Calculated properties

body-centered cubic Mo, (001) surface, d$_{slab}$ = 11.1 Å / PBE / surface energy σ 3.27 J/m² [experimental value: Mo (Im-3m): mean surface energy = 3 J/m²]
BaSrAl$_7$Ga (Cm, monoclinic) / MACE-MPA-0 (machine-learned potential) / V/N 22.7 Å^3/atom
CaGa2C2 (P2/m) / r²SCAN+rVV10 (remark: doubtful: it includes the strain energy of another functional's geometry) / E$_{form}$ 0.42 eV per atom
Cs$_2$Ni$_3$Se$_4$ (Fmmm, orthorhombic), (110) surface, d$_{slab}$ = 10.8 Å / PBE / mean nearest-neighbor separation 2.588 Å / slab thickness d between the centres of the outermost atoms 8.871 Å / closest atom–atom distance 2.182 Å
PdNiGe2 (Pmn21), (100) surface, 5.2 Å film / r2SCAN (remark: doubtful: it includes the strain energy of another functional's geometry) / surface energy σ 1.28 J/m²
GeS, neutral Ge-on-S antisite defect in a sheet, 32 atoms per supercell / TPSS / VBM depth below vacuum 5.04 eV
PtRh$_2$Co$_3$ (P1, triclinic) / r2SCAN / magnetization M 1.40 μB/atom
A15 Nb$_3$Pt / PBE / polycrystalline P-wave velocity 5.311 km s⁻¹ / speed of sound (shear waves, polycrystal) 2.732 km s⁻¹ / θ$_D$ from the mean sound velocity 351.4 K
SiO$_2$ (Pna2$_1$, orthorhombic) / non-SCC DFTB (tight binding) / V/N 13.9 Å^3/atom [experimental value: SiO2 (P3221): volume = 12.56 Å³/atom (298 K, diffraction)]
Cu (Fm$\bar{3}$m, cubic), (001) surface, d$_{slab}$ = 7.3 Å / PBE / near-Fermi-level density of states (DOS, window half-width ≈ 0.2 eV) 0.314 states/eV per atom
1T-CrTe$_2$, two-dimensional structure, 2-layer slab / vdW-DF / near-Fermi-level density of states (DOS, window half-width ≈ 0.2 eV) 0.572 states/eV per atom / degree of spin polarisation around E$_F$ 44.50 % / max. atomic spin moment m$_s$ 2.738 μB
Hf$_3$Se$_5$Te (R3, rhombohedral) / HSE06@PBE / calculated band-gap energy 0.78 eV